r2SCAN gives monoclinic Zr$_2$Cu$_3$P$_4$ (space group Pm, no. 6) a formation energy per atom of -0.77 eV atom⁻¹. an optimally tuned hybrid (PBE-based, with a spin-orbit correction) predicts that orthorhombic SrSnO$_3$ (space group Pnma, no. 62) has a calculated difference between the minimum direct gap and the fundamental gap with the optimally tuned hybrid functional of 0.04 eV. embedded-cluster CASCI(3,5) on r2SCAN orbitals gives a Cs$_2$KScF$_6$ host containing Cr³⁺ dopant ions and held at 1 GPa a vertical ⁴A_2 → ⁴T_2 transition energy of 1.724 eV, a Stokes shift of the quartet T$_2$ excited state of 0.350 eV and an emission photon energy of 1.374 eV. r2SCAN predicts that hexagonal AcInSi (space group P$\bar{6}$m2, no. 187) has a formation energy per atom of -0.55 eV atom⁻¹. HSE06 gives Ba3SrO4 (space group R-3m) a calculated minimum direct band gap of 3.58 eV. VASP (PBEsol) predicts that GaSe (dopant: Cd, doping density: 10^18.2/cm³, growth: 900 °C at anion share 1) has a log10 of the free hole concentration p in cm⁻³ of 17.98, an acceptor level measured from the valence-band edge of 0.0635 eV and a dopant supersaturation of -0.0584 eV. r2SCAN gives the (100) surface of chalcopyrite-type NaPN$_2$ a surface energy σ of 1.76 J/m2. PBE predicts that rhombohedral NaBaH$_3$ (space group R$\bar{3}$c, no. 167) has a cell volume per atom of 16.1 A^3/atom. r2SCAN+rVV10 gives tetragonal Na$_2$Mg$_2$Hf$_6$Tc$_5$ (space group I4/mmm, no. 139) (remark: metallic, and in good metals electrons carry most of the heat) an average sound velocity v$_m$ of 2.04 km s⁻¹, a maximum sound velocity over all directions of 4.76 km s⁻¹, a minimum sound velocity over all directions of 1.46 km s⁻¹, a polycrystalline specific acoustic impedance ρv_L of 31.7 MRayl and a minimum lattice thermal conductivity at 300 K (Cahill model) of 0.53 W m-1 K-1. r2SCAN predicts that H at an interstitial site in ScAlO$_3$ perovskite (space group Pnma, no. 62) has a ΔV on adding one H atom of 4.9 Å3 and a Δμ$_{tot}$ of the cell upon incorporation of a single H atom of 1 μ_B. HSE06 gives KHF2 (space group Pnnm) a calculated energy gap of 9.06 eV. r2SCAN predicts that hexagonal RuAl$_3$ (space group P6$_3$/mmc, no. 194) has a net magnetic moment μ of 0.00 μB/atom. r2SCAN+rVV10 gives tetragonal ThOSe (space group P4/nmm, no. 129) a cell volume per atom of 19.1 A^3/atom. As measured, it has a volume of 19.10 Å³/atom (diffraction). r2SCAN predicts that triclinic RbZn$_2$(SeO$_3$)$_2$(OH) (space group P$\bar{1}$, no. 2) has a ρ of 4.10 g cm⁻³, a decomposition energy ΔE$_d$ (compound minus competing phases) of -8 meV per atom and a cohesive energy (E$_{coh}$) of 3.71 eV atom⁻¹. PBEsol ΔSCF, scaled to measurement predicts that Ca2YF7 (space group C2) (site: Ca1) has an estimated lowest 4f→5d absorption energy of Ce³⁺ of 3.96 eV. r2SCAN+rVV10 predicts that the (111) surface of β-PdH has a surface energy σ of 0.87 J/m2. Our DFT code (PBEsol) predicts that Si: silicon with 1 Sb added and 3 Si removed, in charge state +1, structure ad3db3 has a net change in energy since the start of 0.51 eV. r2SCAN predicts that tetragonal ZrCoNiSi$_2$ (space group P4/nmm, no. 129) has a net magnetic moment μ of 0.00 μB/atom. r2SCAN gives LiVO2(OH)2 (space group P21) a ρ of 1.93 g cm⁻³, a decomposition energy ΔE$_d$ (compound minus competing phases) of 52 meV per atom and a cohesive energy (E$_{coh}$) of 4.71 eV atom⁻¹. r2SCAN gives PtRh2Te2 (space group Cmcm) a net magnetic moment μ of 0.00 μB/atom. PBE gives the (0001) surface of hexagonal BaZnSi (space group P6$_3$/mmc, no. 194) an electron work function of 1.41 eV. r2SCAN+rVV10 predicts that the (101) surface of orthorhombic NiSe$_2$ has a VBM depth below vacuum of 4.93 eV. r2SCAN gives H at an interstitial site in C15 LaMg$_2$ a binding energy for single-H insertion of 0.45 eV, a ΔV on adding one H atom of 3.0 Å3 and a Δμ$_{tot}$ of the cell upon incorporation of a single H atom of 0.00 μ_B. r2SCAN+rVV10 predicts that tetragonal Ti$_4$Re$_3$HgBi (space group I4mm, no. 107) has a ρ of 12.02 g cm⁻³, a cohesive energy (E$_{coh}$) of 5.52 eV atom⁻¹ and a density of states at the Fermi energy of 0.64 per eV per atom.